Computed values

Calculations on SiTeS (P-1) with r²SCAN+D4 yield a volume of 29.7 Å³ per atom.

With r²SCAN, we obtain for a (10-1) slab of AgIn(SO4)2 (C2/m) a surface energy of 0.39 J/m².

With HSEsol, we obtain for FeGe16Si6O44(PO4) (C2) a volume of 13.3 Å³ per atom.

With r²SCAN, we obtain for CoPt6 (P-3m1) an energy of formation of -0.04 eV per atom.

With r²SCAN, we obtain for a (331) slab of pyrochlore yttrium hafnate (Fd-3m) a surface energy of 1.30 J/m².

With r²SCAN, we obtain for Y3Ni2RhAs3 (Cmcm) a bulk modulus of 119 GPa.

With r²SCAN, we obtain for Ba4Al6O12(O2) (R3m) an energy above competing phases of 17 meV/atom.

Calculations on Sc5SbSe5 (C2/m) with r²SCAN yield a shear modulus of 46 GPa and a Young's modulus of 113 GPa.

Calculations on Ta2WC2 (Immm) with r²SCAN yield a shear modulus of 182 GPa and a Young's modulus of 453 GPa.

Calculations on Li6Mg6In6Te17Se (P1) with HSE yield a computed band gap of 2.41 eV.

With r²SCAN+rVV10, we obtain for La2Pd2S5 (P42/m) a computed band gap of 1.18 eV.

With GGA-PBEsol, we obtain for trihafnium tetranitride (Pnma) a bulk modulus of 243 GPa. In the lab, Hf3N4 (I-43d) shows a bulk modulus of 227 GPa (powder, compression measurements).